Computed values

DFT (PBE) predicts that La2Sb (I4/mmm) (+1% biaxial strain in the (001) plane) has a volume of 33.3 Å³/atom. Experiment gives unstrained La2Sb (I4/mmm) a volume of 32.32 Å³/atom (diffraction).
DFT-LDA predicts that HfO2 (No. 137) (+1.5% biaxial strain in the (001) plane) has a volume of 10.8 Å³/atom. Experimentally, unstrained HfO2 (P21/c) has a volume of 11.53 Å³/atom (diffraction).